First-principles data

Compound	Symmetry	Case	Method	Remark	Result	experiment
K2TaNbO6	Pmm2	-	LDA	doubtful: it includes the strain energy of another functional's geometry	formation energy per atom -3.0 eV atom⁻¹	-
GeSiCSn	P3m1	-1% biaxial strain in the (0001) plane	PBEsol	-	computed E_gap 0.0 eV	-
C5Si7	Cm	-	PBE	-	formation energy per atom 0.5 eV atom⁻¹	-
germanium disulfide (GeS2)	I-42d	+3% uniaxial strain along [110], other dimensions held	HSE06@PBE	-	computed E_gap 3.6 eV	unstrained GeS2 (amorphous): optical gap = 3.15 eV
4H-silicon carbide	-	-3.6% biaxial strain in the (0001) plane	PBEsol	-	a 2.971 Å; c lattice constant 10.16 Å; density ρ 3.429 g cm⁻³; average nearest-neighbor distance 1.838 Å; minimum first-shell coordination distance d_min of Si 1.837 Å; maximum first-shell Si–neighbour separation r_max 1.883 Å	unstrained SiC (4-layer polytype, P63mc): density = 3.2 g/cm³ (ceramic, sintered, mixed 4H/6H, powder with 1.69 wt% O); unstrained SiC (4H, P63mc): a = 3.08 Å (may contain about 1 at% Al, X-ray diffraction)
potassium tetrachloropalladate(II) (K2PdCl4)	P4/mmm	+1.5% biaxial strain in the (001) plane, other dimensions held	r2SCAN	-	average nearest-neighbor distance 2.589 Å; minimum first-shell coordination distance d_min of Pd 2.320 Å; maximum first-shell Pd–neighbour separation r_max 2.320 Å	-
Al4Ni2NbTa	Cm	at 10 GPa	PBEsol	-	maximum first-shell Ta–neighbour separation r_max 2.742 Å; volumetric strain -5.657 %	-
NbKSe2	P6_3/mmc	-2% biaxial strain in the (0001) plane	PBE	-	volume per atom 23 Å^3/atom	unstrained NbKSe2 (P63/mmc): volume = 22.34 Å³/atom (diffraction)
WMgSr2Se6	I4/m	-	PBE	doubtful: it includes the strain energy of another functional's geometry	formation energy per atom -1.0 eV atom⁻¹	-
SnSiO4	Ima2	-	LDA	doubtful	direction-averaged hole mass mh (harmonic mean) 1.786 m0	-
NbHfPb2O6	P4/mmm	-1% uniaxial strain along [001]	MACE-MPA-0 (machine-learned potential)	-	E_strain 1.049 meV atom⁻¹; uniaxial stress (tension positive) -2.409 GPa	-
InGa2PBi2	P3m1	-	PET-OMat-S (machine-learned potential)	-	formation energy per atom 0.0 eV atom⁻¹	-
Y2C2IBr	-	freestanding sheet, -1.5% uniaxial strain in its plane, at right angles to a shortest lattice vector	PBE	doubtful: the k-mesh, or the interpolation on it, may be too coarse	N(E) within ~0.2 eV of EF 0.299 states/eV per atom	-
Zn2CaO3	P3m1	-	SevenNet-0 (machine-learned potential)	-	B0 98 GPa	-
Sn2CdHgBa4	R-3m	-	PBE	-	lowest ω_opt(Γ) (< 0 if imaginary) 31.31 cm^-1	-
copper(II) chloride (CuCl2)	P4/mmm	-	r2SCAN	doubtful	N(E) within ~0.2 eV of EF 0.475 states/eV per atom	-